rVV10 predicts that a sheet of Ca2HgBr6 (space group C2/m) (3 layers) has a cleavage energy of 0.25 J/m2. MACE-MPA-0 (machine-learned potential) gives the neutral Sc vacancy (site 2 of 3) in Sc₅AsSe₄ (space group No. 71) (relative to the pure elements, supercell of 30 atoms) a defect formation energy of 0.52 eV. DFT (PBEsol) predicts that Sn₃GeCSi₇ (space group No. 8) has an energy of formation of 0.22 eV/atom. HSE06 hybrid DFT gives a Cr-for-Ca substitution in titanite-type CaGe₂O₅ (space group No. 15) (1 of 4 replaced) a calculated widest gap near the Fermi level of 2.513 eV, a calculated gap between filled and empty levels of 2.513 eV, a net spin moment of the cell of 4 μB and a largest spin moment on one atom of 3.347 μB. BLYP+SOC predicts that Fe₂Pt₂Ni₃ (space group No. 139) has a density of states within about 0.2 eV of the Fermi level of 1.254 states/eV per atom, a largest spin moment on one atom of 2.642 μB and a largest orbital moment on one atom, in size of 0.078 μB. sX-LDA predicts that Mg₂Pd₅PtB (space group No. 107) has a calculated band gap of 0.00 eV. Experiment gives GaSe (P63/mmc) a = 3.76, c = 15.94 Å (X-ray diffraction). rVV10 gives 2H beta-gallium selenide a lattice constant a of 3.842 Å and a lattice constant c of 16.20 Å. PBEsol+D3(BJ) predicts that a (100)-oriented CaZnP surface (space group No. 12) (9.6 Å thick film) has a work function of 3.21 eV.